cesium iridium oxide (Cs<sub>3</sub>Ir<sub>2</sub>O<sub>8</sub>) [#166] by r2SCAN meta-GGA → calculated band gap E<sub>g</sub> 0.00 eV
intermetallic ReOs [#51], nonmagnetic calculation by r2SCAN meta-GGA → calculated band gap E<sub>g</sub> 0.00 eV
B-Nb<sub>2</sub>O<sub>5</sub> [#15] by DD-r2SCANH with spin-orbit coupling → calculated band gap E<sub>g</sub> 4.51 eV; vs lab value: Nb2O5 (U3O8 type): band gap 3.3 eV
CdIn<sub>4</sub>As<sub>4</sub>S [#160] by HSE06 hybrid DFT → calculated band gap E<sub>g</sub> 0.42 eV
monoclinic Ga<sub>2</sub>S<sub>3</sub> by r2SCAN+rVV10 → calculated band gap E<sub>g</sub> 2.31 eV; vs lab value: band gap 3.2 eV
In<sub>4</sub>Se<sub>3</sub>S<sub>2</sub> [#12] by HSE06 hybrid DFT → calculated band gap E<sub>g</sub> 0.00 eV
BaZnOTe [#63] by an optimally tuned hybrid with spin-orbit coupling → calculated band gap E<sub>g</sub> 2.82 eV
intermetallic Zr<sub>2</sub>TiAl<sub>3</sub> [#194] by r2SCAN meta-GGA → calculated band gap E<sub>g</sub> 0.00 eV
Ba<sub>3</sub>SeO<sub>6</sub> [#148] by HSE06 hybrid DFT → calculated band gap E<sub>g</sub> 4.82 eV
ordered LiBr<sub>0.5</sub>Cl<sub>0.5</sub> [#156] by an optimally tuned hybrid with spin-orbit coupling → calculated band gap E<sub>g</sub> 8.44 eV
ZnHfB4C16N16 [P-3m1] by HSE06 hybrid DFT → calculated band gap E<sub>g</sub> 0.00 eV
Ag<sub>2</sub>HgGeS<sub>4</sub> [#7] by an optimally tuned hybrid with spin-orbit coupling → calculated band gap E<sub>g</sub> 1.75 eV
CuSbS [#62] by r2SCAN+rVV10 → calculated band gap E<sub>g</sub> 0.00 eV
YBiFe<sub>6</sub>(BO<sub>3</sub>)<sub>8</sub> [#3] by r2SCAN+U → calculated band gap E<sub>g</sub> 2.58 eV
Ag4Bi2O5 [Pnna] by HSE06 hybrid DFT → calculated band gap E<sub>g</sub> 2.84 eV
Ca<sub>4</sub>(CN<sub>2</sub>)N<sub>2</sub> [#62] by HSE06 hybrid DFT → calculated band gap E<sub>g</sub> 2.79 eV
BeGeN<sub>2</sub> [#26] by HSE06 hybrid DFT → calculated band gap E<sub>g</sub> 4.81 eV; vs lab value: band gap 4.9 eV (powder, diffuse reflectance)
Ge2Te3 [C2/c] by HSE06 hybrid DFT → calculated band gap E<sub>g</sub> 1.26 eV
lithium copper cobalt oxide (Li<sub>2</sub>CuCo<sub>2</sub>O<sub>6</sub>) [#12] by r2SCAN meta-GGA → calculated band gap E<sub>g</sub> 0.00 eV
Ra<sub>4</sub>OF<sub>6</sub> [#137] by r2SCAN meta-GGA → calculated band gap E<sub>g</sub> 3.16 eV
barium lead tantalum oxide (Ba<sub>5</sub>PbTa<sub>36</sub>O<sub>96</sub>) [#5] by HSE06 hybrid DFT → calculated band gap E<sub>g</sub> 3.81 eV
SrPb3S4 [R-3m] by HSE06 hybrid DFT → calculated band gap E<sub>g</sub> 1.44 eV
Ga16SbAs11P4 [I-42m] by r2SCANh → calculated band gap E<sub>g</sub> 1.62 eV
C [#71] by HSE06 hybrid DFT → calculated band gap E<sub>g</sub> 1.36 eV; vs lab value: C (phase not stated): band gap 5.48 eV (extrapolated to 0 K)